[PBE+D3(BJ)] SbTaSe4 (Cm): mean spacing of the layers = 6.157 Å
[DFT-PBEsol] CuO (P42/mmc), (101) surface, 5.0 Å film: density of states within about 0.2 eV of the Fermi level = 0.628 states/eV per atom
[DFT-r2SCAN] PbSr (Cmcm), (010) surface, 18.6 Å film: density of states within about 0.2 eV of the Fermi level = 0.381 states/eV per atom
[vdW-DF-cx] 1T-TaS2, Bi substitutional on Ta, 25% Bi: density of states within about 0.4 eV of the Fermi level = 0.337 states/eV per atom
[DFT-PBE] PtTe2 (P-3m1), (10-10) surface, 14.0 Å film: mean distance to the nearest neighbour = 2.680 Å, distance between the film's outermost nuclei = 12.70 Å, shortest distance between two atoms = 2.660 Å
[DFT-r2SCAN] Heusler SnMnNi2: density of states within about 0.4 eV of the Fermi level = 0.574 states/eV per atom, spin polarisation near the Fermi level = -30.67 %, largest spin moment on one atom = 3.881 μB
[PBE+D3(BJ)] Bi3SbTe6 (Cm), 2D form, 2 layers (remark: doubtful): ionization potential = 4.85 eV
[DFT-PBEsol] 6R-CaSi2 (R-3m), neutral Si vacancy (site 2 of 2), 24-atom cell: density of states within about 0.4 eV of the Fermi level = 0.269 states/eV per atom
[DFT (LDA)] BeCd4Se2Te3 (Cm), (010) surface, 8.7 Å film (remark: doubtful: it includes the strain energy of another functional's geometry): surface energy = 0.37 J/m²
[DFT-r2SCAN] GaBN2 (P3m1), (11-20) surface, 5.7 Å film: ionization potential = 5.35 eV
[HSE06@PBE] GaInN2 (Pmn21), (100) surface, 5.1 Å film: calculated band gap = 1.49 eV [measured: In0.5Ga0.5N (alloy, wurtzite, P63mc): band gap 1.75 eV (film, 295 K, optical absorption)]
[DFT-r2SCAN] In3AlO6 (Cm): mean electron effective mass = 0.23 electron masses
[DFT-PBEsol] CaBa2B2O6 (C2/m), (100) surface, 8.4 Å film: calculated smallest direct gap = 3.083 eV
[HSEsol] SnRb2Br2I4 (Imm2): calculated band gap = 1.15 eV
[PBEsol+D3] Cd2ZnMg3Te6 (Cm), (010) surface, 13.6 Å film (remark: doubtful: it includes the strain energy of another functional's geometry): surface energy = 0.48 J/m²
[DFT-PBE] alumotantite (TaAlO4), (010) surface, 5.6 Å film (remark: doubtful: it includes the strain energy of another functional's geometry): surface energy = 0.75 J/m²
[DFT-PBEsol] TiMo2 (P21/m): shortest distance between two atoms = 2.653 Å
[DFT (LDA)] NbHfN2 (P-3m1), W substitutional on Nb, 1 in 8: lattice constant a = 3.009 Å, lattice constant c = 10.86 Å, mean distance from the doped site to its 6 nearest neighbours = 2.160 Å, change in volume per atom = -0.380 %
[HSEsol] Ga2ZnS4 (R-3m), 2D form, 1 layer: electron affinity = 3.68 eV
[PBE+D3] low quartz (SiO2), (0001) surface, 9.1 Å film: calculated smallest direct gap = 3.851 eV [measured: bulk SiO2 (P42/mnm): optical gap 8.75 eV (single crystal, 290 K, optical absorption threshold)]
[LAK] BiNa6SbO8 (P2) (remark: doubtful): hole mass (harmonic mean over directions) = 4.766 m_e
[DFT-PBE] AlCo (R-3m), (10-10) surface, 5.5 Å film: surface energy = 1.70 J/m²
[DFT-PBEsol] fcc Ir, neutral N interstitial defect, 27-atom cell, from the pure elements (remark: doubtful): formation energy = 3.52 eV
[DFT-PBEsol] MnCaO3 (Pnma), (100) surface, 10.6 Å film (remark: not the ground state): ionization potential = 5.47 eV
[WC] AlNi2Nb (Fm-3m), Mo substitutional on Nb, 1 in 8: density of states within about 0.4 eV of the Fermi level = 0.700 states/eV per atom
[DFT-PBE] Co2CuS4 (I41/amd), Ga substitutional on Cu, 1 in 4 (remark: doubtful: it includes the strain energy of another functional's geometry): substitution energy = -0.68 eV
[PBE+D3] Al2PAs (R3m), (11-20) surface, 13.8 Å film (remark: doubtful: it includes the strain energy of another functional's geometry): surface energy = 1.00 J/m²
[SevenNet-l3i5 (machine-learned potential)] fluorite-type SrF2, neutral Li interstitial defect, 24-atom cell, F-rich: formation energy = 1.63 eV
[DFT (LDA)] 2H-WTe2 (P63/mmc), 2D form, 4 layers: electron affinity = 3.84 eV
[DFT (LDA)] B20 MnSi: net magnetic moment = 0.49 μB per atom [measured: saturation moment per atom 0.2 μB (magnetization measurement)]
[PET-OMAD-S (machine-learned potential)] HfZrN2 (Pmmn): lowest optical phonon at the zone centre (negative if imaginary) = 132.0 cm⁻¹
[mBJ] AlIn2PAs2 (P3m1), neutral As vacancy defect (next to 1 Al and 3 In), 24-atom cell (remark: doubtful: the moment doesn't fit the electron count, so bands are partly filled on this k-mesh): net spin moment of the cell = 0.564 μB, largest spin moment on one atom = 0.069 μB